Calculated properties

NbO₂F (space group Pma2, #28) by HSE06 hybrid DFT => calculated VBM–CBM gap 3.64 eV; vs experimental value: NbO2F (alloy, Pm-3m): band gap = 3.29 eV (UV-vis diffuse reflectance)
LiMo₂Te₄F (space group P6₃/mmc, #194), start: r²SCAN by GW (G0W0@r2SCAN) => calculated VBM–CBM gap 1.32 eV
NaBO₂ (space group I4̄2d, #122) by HSE06 hybrid DFT => calculated VBM–CBM gap 8.14 eV
Li2SnGeS4 (space group Ama2) by r2SCAN+rVV10 => calculated VBM–CBM gap 2.09 eV
SbOF (space group P2₁/c, #14) by HSE06 hybrid DFT => calculated VBM–CBM gap 4.28 eV
LiN₃ (space group C2/m, #12) by DD-r2SCANH => calculated VBM–CBM gap 6.83 eV
Cu2ZnSnS4 (space group Pc) by HSE06 hybrid DFT => calculated VBM–CBM gap 1.34 eV
Li16Nd5S4Cl23 (space group F-43m) by HSE06 hybrid DFT (remark: 4f levels left out) => calculated VBM–CBM gap 4.53 eV
PtGeSe (space group Pca21) by r2SCAN+rVV10 => calculated VBM–CBM gap 0.65 eV
KBaScH₆ (space group F4̄3m, #216) by DD-r2SCANH with spin-orbit coupling => calculated VBM–CBM gap 5.15 eV
BaTi2Se4 (space group P2/m) by DFT (PBEsol) => calculated VBM–CBM gap 0.00 eV
K₂BiH (space group Cmcm, #63) by an optimally tuned hybrid with spin-orbit coupling => calculated VBM–CBM gap 1.60 eV
NaInBr2 (space group R-3m) by DD-r2SCANH with spin-orbit coupling => calculated VBM–CBM gap 3.66 eV
BaMn₂Sb₂ (space group I4/mmm, #139) by HSE06 hybrid DFT => calculated VBM–CBM gap 0.78 eV; vs experimental value: band gap = 0.41 eV (tetragonal ThCr2Si2-type, four-probe electrical resistivity)
RbAcO₂ (space group R3̄m, #166) by HSE06 hybrid DFT => calculated VBM–CBM gap 4.24 eV
BaHg₂O₂ (space group C2/m, #12) by G0W0 with spin-orbit coupling => calculated VBM–CBM gap 3.03 eV
RbCuTiTe₃ (space group Pnna, #52) by r2SCANh => calculated VBM–CBM gap 1.39 eV
IrSnAs (space group F4̄3m, #216) by r2SCAN meta-GGA => calculated VBM–CBM gap 0.00 eV
CsBiAsF₇ (space group P1, #1) by PBE0 => calculated VBM–CBM gap 6.47 eV
PSeCl9 (space group Ima2) by HSE06 hybrid DFT => calculated VBM–CBM gap 3.16 eV
ordered Cs₀.₅Na₀.₅H (space group P4/nmm, #129) by HSE06 hybrid DFT => calculated VBM–CBM gap 3.74 eV
Tl2Si4O9 (space group P63/m) by HSE06 hybrid DFT => calculated VBM–CBM gap 4.40 eV
RbBiCl3F (space group Pmma) by HSE06 hybrid DFT => calculated VBM–CBM gap 4.17 eV
K₃TlCl₄ (space group Pm3̄m, #221) by an optimally tuned hybrid with spin-orbit coupling => calculated VBM–CBM gap 4.62 eV